Mn2CoGa [F-43m] | LDA (remark: doubtful) | volume 10.9 Å³ per atom
BaCaF2 [R-3m], +1.6% uniaxial strain along [11-20] | CAM-B3LYP | volume 26.6 Å³ per atom
Sr2HfZrO6 [Cm] | PBEsol | volume 15.0 Å³ per atom
EuNiZnAl2 [I4mm] | PET-OMat-S (machine-learned potential) | volume 18.6 Å³ per atom
HfZr3GeSi [C2] | HSE06 | volume 19.4 Å³ per atom
gold monosulfide [C2/m], -0.75% biaxial strain parallel to (100) | r2SCAN+D3(BJ) | volume 21.6 Å³ per atom
K2AuH5 [I4mm] | PBEsol | volume 16.9 Å³ per atom
ZnCdSn2Sb4 [I-4] | r2SCAN | volume 33.2 Å³ per atom
Zn4TeSe3 [P-43m] | PBEsol | volume 23.7 Å³ per atom
Mg2V2O7 [C2/m], -1.5% biaxial strain in the (100) plane | PBEsol | volume 11.9 Å³ per atom; vs lab value: unstrained Mg2V2O7 (P-1): volume 12.13 Å³/atom (diffraction)
InGeSbSe4 [R3m] | rVV10 | volume 26.5 Å³ per atom
Fe2CoIr6 [P-31m] | optB88-vdW | volume 13.7 Å³ per atom
Y2AlSi2 [Immm], +0.5% biaxial strain in the (001) plane | HISS | volume 20.3 Å³ per atom; vs lab value: unstrained Y2AlSi2 (Immm): volume 20.17 Å³/atom (diffraction)
L10 ZnPt [P4/mmm] | r2SCAN-L | volume 14.5 Å³ per atom; vs lab value: volume 14.40 Å³/atom (diffraction)
ZnAgIn [P4/nmm] | N12 | volume 18.6 Å³ per atom
KBrF2 [P6_3/mmc] | PET-MAD-S 1.6 (machine-learned potential) | volume 24.1 Å³ per atom
SrRh2P2 [P3_221] | PET-MAD-S 1.6 (machine-learned potential) | volume 18.6 Å³ per atom
MgPt2In [P4/mmm] | SOGGA | volume 16.1 Å³ per atom
SrNi2Si2 [I4/mmm], -3.6% biaxial strain parallel to (001) | MACE-MPA-0 (machine-learned potential) | volume 16.5 Å³ per atom
InSnSb [P3m1], [0001] axis strained uniaxially by +1.5% | LAK | volume 34.2 Å³ per atom
silicon monophosphide [R3m], at 1 GPa | vdW-DF3-opt2 | volume 19.7 Å³ per atom; vs lab value: SiP (Cmc21) at ambient pressure: volume 20.64 Å³/atom (293 K, diffraction)
GeSb2Se2Te2 [R-3m], +1% biaxial strain parallel to (10-10) | HSE06 | volume 27.3 Å³ per atom
Hf2Ta3VC4 [C2] | MS-B86bl | volume 13.3 Å³ per atom
AuMg3Zn2 [Amm2] | PBEsol+D3(BJ) | volume 16.2 Å³ per atom
zirconium(IV) oxide [Pnma] | PBEsol | volume 11.6 Å³ per atom; vs lab value: ZrO2 (P21/c): volume 11.72 Å³/atom (diffraction)
diindium sulfide [Cmcm], -4.5% biaxial strain parallel to (001) | HSE06 | volume 22.9 Å³ per atom
RbY2InS4 [P-6m2], -1% biaxial strain parallel to (11-20) | optB88-vdW | volume 26.0 Å³ per atom
ordered Ge0.5Si0.5C [P-4m2], -1.2% biaxial strain parallel to (001) | TM | volume 10.8 Å³ per atom
ordered KSe0.75S0.25 [P3m1] | PET-OMAD-S (machine-learned potential) | volume 31.8 Å³ per atom
Hf3Fe2Ni [P4/mmm], [100] axis strained uniaxially by +2% | WC | volume 15.1 Å³ per atom
Pt4Al [I4/m] | r2SCAN+rVV10 | volume 14.9 Å³ per atom
ordered Cs0.5Rb0.5NaS [P4mm] | vdW-DF2 | volume 30.6 Å³ per atom